K₂Mn(SO₄)₂·2H₂O [P1̄] (cell and ions relaxed in r2SCAN+U) was studied in HISS, where its calculated band gap equals 7.00 eV. Zn₂CaN₂ [P3̄m1] (at the r²SCAN equilibrium geometry) was studied in r2SCAN0, where its calculated band gap equals 2.83 eV. In experiments on it, the band gap is 1.9 eV (crystalline Zn2CaN2, powder, 300 K, optical absorption). cubic zirconium tungstate [P2₁3] was studied in BLYP, where its calculated band gap equals 3.60 eV. Experimentally, it has a band gap of 4.0 eV. Within optB88-vdW, Co3Al2Si3O12 [Ia-3d] is found to have a calculated band gap of 1.09 eV.